Calculated properties

trigonal SrLaZn$_3$In [#156]; PBEsol; compression modulus 45 GPa
Tl2NiBr5 [I4mm]; r2SCAN (remark: without LO-TO splitting); highest optical phonon frequency at Γ 275 cm-1
orthorhombic Sr$_3$CaO$_4$ [#65]; PET-MAD-S 1.6 (machine-learned potential); volume per atom 16.4 Å³ per atom
trigonal Sc$_2$HfIr$_2$ [#164]; r2SCAN (remark: without LO-TO splitting); highest optical phonon frequency at Γ 260 cm-1
D019 Mn$_3$Ge; AM05; electronic DOS in a window of about ±0.2 eV centered on the Fermi energy 1.084 states/eV per atom; spin polarisation of the electronic states near the Fermi level -8.83 %; largest on-site spin moment 3.017 Bohr magnetons [expt.: ordered moment 2.2 μB (hexagonal, breathing kagome, for Mn, 10 K, polarized neutron diffraction)]
KHg2InSe4 [I222], +3% shear strain between [100] and [010]; r2SCAN; lowest zone-center optical phonon frequency (negative if imaginary) 35.42 cm-1; orientationally averaged electronic relative permittivity ε$_r$,∞ 5.799; n$_{avg}$ (long-wavelength limit, mean over directions) 2.408
monoclinic W$_4$SeS$_3$Te$_4$ [#8]; SCAN (remark: doubtful); electron band mass 0.56 m_e
tetragonal MgCdZn$_2$Te$_4$ [#82]; PBEsol; compression modulus 44 GPa